{"compound": "Sn₅SSe₃Te", "space_group": "No. 107", "system": "at 1.5 GPa", "method": "DFT-HSE06", "remark": "doubtful: the gap is so narrow that the bands may be crossed or inverted", "theoretical lowest direct bandgap [eV]": 0.159}
{"compound": "stannite-type CuMn2InSe4", "space_group": "I-42m", "system": "-0.5% uniaxial strain along [110]", "method": "DFT-HSE06", "theoretical lowest direct bandgap [eV]": 1.904, "hole effective mass (harmonic mean over directions) [m₀]": 0.547, "largest single-site spin moment (m_max) [μB]": 4.510, "E(ε) − E(0) [meV/atom]": 0.099, "tension-positive uniaxial stress [GPa]": -0.261}
{"compound": "Cu2CdSiTe4", "space_group": "Ama2", "method": "r2SCAN0", "theoretical lowest direct bandgap [eV]": 2.070}
{"compound": "V₂Ba₃O₈", "space_group": "No. 166", "system": "uniaxial strain ε = -1% along [1-100]", "method": "DFT-HSE06", "theoretical lowest direct bandgap [eV]": 5.518, "median optical transition energy [eV]": 9.393, "observed": "unstrained V2Ba3O8 (R-3m): band gap = 3.8 eV (powder, diffuse reflectance)"}
{"compound": "pyrochlore In₂Si₂O₇", "method": "DFT (LDA)", "theoretical lowest direct bandgap [eV]": 2.480}
{"compound": "Kr", "space_group": "No. 225", "method": "SCAN0", "theoretical lowest direct bandgap [eV]": 9.782, "observed": "Kr (solid, Fm-3m): band gap = 11.6 eV (single crystal)"}
{"compound": "LiAgBi2Se4", "space_group": "P2/m", "method": "r2SCAN0", "theoretical lowest direct bandgap [eV]": 2.237}
{"compound": "Pb3ZnS4", "space_group": "P-43m", "method": "DFT-HSE06", "theoretical lowest direct bandgap [eV]": 1.934, "hole effective mass (harmonic mean over directions) [m₀]": 0.603}
{"compound": "C10H12N2O8S2", "space_group": "P-1", "system": "+2% biaxial strain in the (001) plane", "method": "r2SCAN+D3(BJ)", "theoretical lowest direct bandgap [eV]": 3.831}
{"compound": "zinc-blende Si₀.₅Ge₀.₅", "system": "-3.6% axial strain along [001] at fixed cross-section", "method": "DFT-HSE06", "theoretical lowest direct bandgap [eV]": 2.715, "E(ε) − E(0) [meV/atom]": 13.28, "tension-positive uniaxial stress [GPa]": -5.588}
{"compound": "ordered Ta₁.₅Nb₀.₅O₅", "space_group": "No. 1", "system": "uniaxial strain ε = -3% along [100]", "method": "DFT-HSE06", "theoretical lowest direct bandgap [eV]": 4.569}
{"compound": "Ta₂O₅", "space_group": "No. 12", "method": "mBJ", "theoretical lowest direct bandgap [eV]": 4.723, "observed": "Ta2O5 (Amm2): band gap = 4.0 eV (powder, diffuse reflectance)"}
{"compound": "ZrS2", "space_group": "P63mc", "system": "+1% biaxial strain in the (0001) plane", "method": "HSE06+D3", "theoretical lowest direct bandgap [eV]": 2.527, "hole effective mass (harmonic mean over directions) [m₀]": 0.858, "E(ε) − E(0) [meV/atom]": 2.138, "average in-plane normal stress (+ tensile, − compressive) [GPa]": 1.531}
{"compound": "Tl₂BeGeTe₄", "space_group": "No. 42", "method": "HSEsol", "theoretical lowest direct bandgap [eV]": 0.586}
{"compound": "Ga₄In₃P₆As", "space_group": "No. 160", "system": "under biaxial strain of +2% in the (0001) plane", "method": "DFT-r2SCAN", "theoretical lowest direct bandgap [eV]": 0.886}
{"compound": "HgAgKS₂", "space_group": "No. 12", "system": "under biaxial strain of +3% in the (010) plane, other dimensions fixed", "method": "evGW@r2SCAN", "theoretical lowest direct bandgap [eV]": 1.111}
{"compound": "scheelite LuNbO4", "space_group": "I41/a", "method": "DFT-HSE06", "theoretical lowest direct bandgap [eV]": 5.584}
{"compound": "Li₂NaCs₂Br₅", "space_group": "No. 1", "system": "uniaxial strain ε = -1.5% along [100]", "method": "evGW0@r2SCAN", "theoretical lowest direct bandgap [eV]": 7.128}
{"compound": "LaFCl2", "space_group": "R3m", "method": "DD-PBE0", "theoretical lowest direct bandgap [eV]": 7.459}
{"compound": "Sn₂As₂Se₅", "space_group": "No. 164", "system": "shear strain of +4.5% between the [1-100] and [0001] directions", "method": "HSE06+D3", "theoretical lowest direct bandgap [eV]": 0.583, "E(ε) − E(0) [meV/atom]": 1.547, "shear stress component [GPa]": 0.340}
{"compound": "ZnCaOTe", "space_group": "No. 186", "method": "DFT-HSE06", "theoretical lowest direct bandgap [eV]": 2.534}
{"compound": "CuAgCl₆", "space_group": "No. 148", "method": "DFT-HSE06", "remark": "doubtful", "theoretical lowest direct bandgap [eV]": 0.637}
{"compound": "Cs3RbOI2", "space_group": "Immm", "method": "DFT-HSE06", "theoretical lowest direct bandgap [eV]": 1.984}
{"compound": "AlSc₄YN₆", "space_group": "No. 156", "method": "WC", "remark": "doubtful: the gap is so narrow that the bands may be crossed or inverted", "theoretical lowest direct bandgap [eV]": 1.055}